Computed values

compound; space group; case; expt.; theory; result
K2PO3F; Pnma; under uniaxial strain of -1.2% in the [100] direction; -; HSE06@PBE; calculated band-gap energy 6.5 eV
GeC; P6_3/mmc; -; -; PBEsol+D3(BJ); "density of states within about 0.2 eV of the Fermi energy 0.250 states/eV per atom; mean Fermi speed 6.826 10⁵ m/s"
quartz (SiO2); P3_221; -; volume 12.54 Å³/atom (diffraction); non-SCC DFTB (tight binding); average volume per atom 12 Å³/atom
ScInO3; P63/mmc; at 6 GPa; -; DFT-PBEsol; "a-axis lattice constant 3.450 Å; cell length c 12.01 Å; mass per unit volume 5.574 g/cm3; mean NN distance 2.079 Å; shortest bond length from O to its first coordination sphere 1.992 Å; maximum first-shell O–neighbour separation r_max 2.180 Å"
ordered Sn0.125Ge0.125Si0.75O2; C2; +2% equibiaxial strain in (010); -; rigid-ion Morse (force field); "strain energy per atom 0.908 meV/atom; direction-averaged in-plane stress σip (positive for tension) 0.453 GPa"
YSeH; P-6m2; under uniaxial strain of +2.4% in the [11-20] direction; -; DFT-PBEsol; calculated band-gap energy 1.2 eV
GeS; -; nanosheet; -; HSE06@PBE; EA 3.0 eV
NbP; P-6m2; -1.5% biaxial strain in the (10-10) plane; -; DFT-PBEsol; "density of states within about 0.2 eV of the Fermi energy 0.298 states/eV per atom; mean Fermi speed 3.277 10⁵ m/s; strain energy per atom 8.710 meV/atom; direction-averaged in-plane stress σip (positive for tension) -5.617 GPa"